How well do first-principles methods describe CN2S2Cl (P21/c)?

### Volume
| source | value | notes |
|---|---|---|
| r2SCAN+D4 | 18.45 Å³/atom | calculated |
| experiment | 18.68 Å³/atom | 180 K, diffraction |